| Compound | Symmetry | Case | Theory | Remark | Result | experiment |
|---|---|---|---|---|---|---|
| Ni-Pt-Pd-Tl compound NiPtPd<sub>4</sub>Tl<sub>2</sub> | Cmmm | - | DFT (r2SCAN) | - | density of states within about 0.4 eV of the Fermi energy 0.692 states/eV per atom; spin polarization ratio near the Fermi energy -41.96 %; maximum atom-resolved spin moment 0.892 Bohr magnetons; ΔE<sub>mix</sub> vs. P4/mmm PtPd<sub>2</sub>Tl and P4/mmm NiPd<sub>2</sub>Tl -5.12 meV per atom | - |
| La2MoO5 | I4/m | - | DFT (r2SCAN) | - | length of lattice vector a 8.933 angstrom; c-axis length 6.095 angstrom | - |
| barium lead sulfide (BaPb<sub>4</sub>S<sub>5</sub>) | Immm | - | DFT (r2SCAN) | - | atomic volume 27.9 Å³ per atom | - |
| ordered As<sub>2</sub>S<sub>1.5</sub>Te<sub>1.5</sub> | - | P incorporated on the Te sublattice (P<sub>Te</sub>) (6-fold site) in a sheet, 1 in 6 | PBEsol+D3(BJ) | doubtful | electron work function 5.85 eV | - |
| magnesium thallium tin telluride (MgTl<sub>2</sub>SnTe<sub>4</sub>) | I-42m | neutral Sn self-interstitial (Sn<sub>i</sub>), 32-atom cell | hybrid DFT (HSE06) | - | theoretical largest gap near E<sub>F</sub> 0.458 eV; theoretical energy gap between occupied and unoccupied states 0.458 eV | - |
| Cd2Zn4S5Te | P3 | - | PET-OMat-S (machine-learned potential) | - | atomic volume 23.5 Å³ per atom | - |
| YbMgGe | Pnma | neutral H interstitial, 24-atom cell, from the pure elements | DFT (r2SCAN) | doubtful | defect formation enthalpy ΔH<sub>f</sub> -0.33 eV | - |
| K1 Sb2 Se4 | P-1 | Br incorporated on the Se sublattice (Br<sub>Se</sub>) (site 1 of 4), 1 in 16 | HLE17 | - | theoretical largest gap near E<sub>F</sub> 0.697 eV; theoretical energy gap between occupied and unoccupied states 0.000 eV | - |
| L12 Ni<sub>3</sub>Ge | - | Cd incorporated on the Ge sublattice (Cd<sub>Ge</sub>), 1 in 8 | DFT (PBEsol) | - | density of states within about 0.4 eV of the Fermi energy 0.870 states/eV per atom | - |
| Mn4Ir7Ge6 | Im-3m | - | hybrid DFT (HSE06) | not the ground state | density of states within about 0.4 eV of the Fermi energy 0.257 states/eV per atom; spin polarization ratio near the Fermi energy 53.69 %; maximum atom-resolved spin moment 4.439 Bohr magnetons | ordered moment = 4.11 μB (for Mn, 10 K, neutron powder diffraction) |
| magnesium zirconium antimonide (MgZrSb) | - | slab model of the (001) surface, about 7 Å thick (on the ordered crystal's own axes), with Lu for the outermost Mg | hybrid DFT (HSE06) | - | density of states within about 0.2 eV of the Fermi energy 0.629 states/eV per atom | - |
| Pd3Ge | Pnma | (010) surface, 3.9 Å film | DFT (r2SCAN) | - | electron work function 4.46 eV | - |
| AlB2-type CrB<sub>2</sub> | - | - | rMGGAC | - | density of states within about 0.4 eV of the Fermi energy 0.334 states/eV per atom; spin polarization ratio near the Fermi energy 56.42 %; maximum atom-resolved spin moment 2.247 Bohr magnetons | ordered moment = 0.5 μB (for Cr, in a cycloidal order, by neutron scattering, on a very thin sample) |
| MgHgS2 | R-3m | (11-20) surface, 5.9 Å film | TASK | - | electron affinity χ 2.80 eV | - |
| hafnium titanium platinum sulfide (HfTiPtS<sub>6</sub>) | P3m1 | As incorporated on the S sublattice (As<sub>S</sub>) (site 6 of 6), 1 in 24 | r2SCAN+D3(BJ) | - | length of lattice vector a 3.530 angstrom; c-axis length 16.65 angstrom; ⟨d⟩ from the doped site to its 3 NNs 2.664 angstrom; lattice volume change on a per-atom basis -0.930 % | - |
| Ga3PAs2 | Cmc21 | (110) surface, 11.6 Å film | r2SCAN+SOC | - | E<sub>vac</sub> − E<sub>VBM</sub> 5.30 eV | - |